First-principles data

Formula & Symmetry & Case & experiment & Theory & Remark & Result \\
\hline
Ge$_2$Si$_4$W$_3$(010) surface & C2/m & film 6.8 angstroms in thickness & - & DFT (LDA) & - & average DOS within approximately ±0.2 eV of the Fermi level 0.706 states/eV per atom \\
strontium iron arsenide SrFe$_2$As$_2$ & - & (101)-oriented film, ~8 Å thick & - & DFT (LDA) & doubtful & average DOS within approximately ±0.2 eV of the Fermi level 0.917 states/eV per atom \\
rutile O$_2$Ru & - & - & - & DFT-PBEsol & - & average DOS within approximately ±0.2 eV of the Fermi level 0.573 states/eV per atom \\
LaMn2Si2 & I4/mmm & - & ordered moment 2.4 μB (for Mn, roughly, the total moment in a canted structure, at 2 K, by neutron diffraction) & DFT-PBEsol & - & average DOS within approximately ±0.2 eV of the Fermi level 0.594 states/eV per atom; DOS spin polarization near E$_F$ -5.07 %; maximum spin magnetic moment on a single atom 1.756 μB \\
WC-type VN & P-6m2 & (11-20) surface, 4.1 Å film & - & RPBE & - & average DOS within approximately ±0.2 eV of the Fermi level 1.045 states/eV per atom \\
ordered Ti$_{0.5}$Zr$_{0.5}$C & P4/mmm & - & - & DFT-PBE & - & average DOS within approximately ±0.2 eV of the Fermi level 0.155 states/eV per atom; mean Fermi speed 4.837 10⁵ m/s \\
epsilon-Fe(10$\bar{1}$0) surface & - & film 8.5 angstroms in thickness & - & revPBE & doubtful & average DOS within approximately ±0.2 eV of the Fermi level 1.900 states/eV per atom \\
ordered Sn$_{0.5}$Ge$_{0.5}$(0001) surface & R$\bar{3}$m & H-capped slab of thickness 14.1 Å & - & DFT-PBEsol & doubtful & average DOS within approximately ±0.2 eV of the Fermi level 0.023 states/eV per atom \\
intermetallic CuSn$_4$ & Ccce & - & - & DFT-r2SCAN & - & average DOS within approximately ±0.2 eV of the Fermi level 0.425 states/eV per atom \\
nickel indium antimonide Ni$_2$InSb & Pmn2$_1$ & - & - & DFT-PBE & - & average DOS within approximately ±0.2 eV of the Fermi level 0.382 states/eV per atom \\
barium silicide BaSi$_2$ & P6/mmm & (11$\bar{2}$0) surface plane, film 10.3 angstroms in thickness & - & PBE+D3 & - & average DOS within approximately ±0.2 eV of the Fermi level 0.271 states/eV per atom \\
NiFe & R-3m & (11-20) surface, 6.2 Å film & - & DFT-PBEsol & - & average DOS within approximately ±0.2 eV of the Fermi level 1.038 states/eV per atom; DOS spin polarization near E$_F$ -67.67 %; maximum spin magnetic moment on a single atom 2.915 μB \\
intermetallic Mg$_2$Zn & C2/c & - & - & DFT-PBE & - & average DOS within approximately ±0.2 eV of the Fermi level 0.313 states/eV per atom \\
bismuth selenide Bi$_3$Se$_4$ & R$\bar{3}$m & ultrathin sheet, 2-layer slab & - & LDA (VWN) & - & average DOS within approximately ±0.2 eV of the Fermi level 0.357 states/eV per atom \\
Pt2Ni3Cu & P2/m & (001) surface, 12.5 Å film & - & DFT-PBEsol & - & average DOS within approximately ±0.2 eV of the Fermi level 1.841 states/eV per atom \\
CsCl-type AlCo(110) surface & - & film 6.0 angstroms in thickness & - & DFT-PBE & - & average DOS within approximately ±0.2 eV of the Fermi level 0.913 states/eV per atom \\
intermetallic Ag$_2$In$_3$(10$\bar{1}$0) surface & P$\bar{3}$m1 & film 8.1 angstroms in thickness & - & vdW-DF-cx & doubtful & average DOS within approximately ±0.2 eV of the Fermi level 0.331 states/eV per atom \\
TaSnS3Se & Pm & - & - & r²SCAN+rVV10 & - & average DOS within approximately ±0.2 eV of the Fermi level 0.389 states/eV per atom \\
YbTlSSe & R3m & (11-20) surface, 4.2 Å film & - & DFT-PBE & doubtful & average DOS within approximately ±0.2 eV of the Fermi level 1.081 states/eV per atom \\
cobalt iodide CoI$_2$ & P$\bar{3}$m1 & ultrathin sheet, 4-layer slab & - & LDA (VWN) & - & average DOS within approximately ±0.2 eV of the Fermi level 0.894 states/eV per atom; DOS spin polarization near E$_F$ 88.78 %; maximum spin magnetic moment on a single atom 0.867 μB \\
iron cobalt boride FeCoB & Fmmm & (110) surface plane, film 7.1 angstroms in thickness & - & DFT-PBEsol & - & average DOS within approximately ±0.2 eV of the Fermi level 0.755 states/eV per atom; DOS spin polarization near E$_F$ -33.99 %; maximum spin magnetic moment on a single atom 2.533 μB \\
Nb2AlC MAX phase & P63/mmc & - & - & DFT-PBE & - & average DOS within approximately ±0.2 eV of the Fermi level 0.404 states/eV per atom \\
CoGeNiSi(100) surface & P2$_1$ & film 4.6 angstroms in thickness & - & DFT-PBE & - & average DOS within approximately ±0.2 eV of the Fermi level 0.689 states/eV per atom \\
zirconium titanium nitride ZrTiN & Pmn2$_1$ & (100) surface plane, film 4.7 angstroms in thickness & - & DFT-PBEsol & - & average DOS within approximately ±0.2 eV of the Fermi level 1.002 states/eV per atom \\
Ag(11$\bar{2}$0) surface & R$\bar{3}$m & film 5.7 angstroms in thickness & - & DFT-PBEsol & - & average DOS within approximately ±0.2 eV of the Fermi level 0.358 states/eV per atom \\
CsCl-type CoSi & Pm-3m & (110) surface, 11.7 Å film & - & DFT-PBEsol & - & average DOS within approximately ±0.2 eV of the Fermi level 0.620 states/eV per atom; DOS spin polarization near E$_F$ -14.82 %; maximum spin magnetic moment on a single atom 0.601 μB \\
zirconium nickel silicide ZrNiSi$_2$ & Pmn2$_1$ & (100) surface plane, film 7.7 angstroms in thickness & - & DFT-PBEsol & - & average DOS within approximately ±0.2 eV of the Fermi level 0.343 states/eV per atom \\
Pd & - & - & - & DFT-r2SCAN & - & average DOS within approximately ±0.2 eV of the Fermi level 2.058 states/eV per atom; mean Fermi speed 2.904 10⁵ m/s \\
titanium ruthenium oxide TiRuO$_4$ & P$\bar{4}$2$_1$m & (100) surface plane, film 9.3 angstroms in thickness & - & r²SCAN+SOC & - & average DOS within approximately ±0.2 eV of the Fermi level 0.610 states/eV per atom \\
ordered Mg$_{0.5}$Zn$_{0.5}$ & C2/m & - & - & DFT-PBE & - & average DOS within approximately ±0.2 eV of the Fermi level 0.318 states/eV per atom; mean Fermi speed 11.05 10⁵ m/s \\
B1 CHf(001) surface & - & film 11.6 angstroms in thickness & - & DFT-PBE & - & average DOS within approximately ±0.2 eV of the Fermi level 0.141 states/eV per atom \\
Cu(001) surface & - & film 5.5 angstroms in thickness & - & DFT-PBEsol & - & average DOS within approximately ±0.2 eV of the Fermi level 0.331 states/eV per atom \\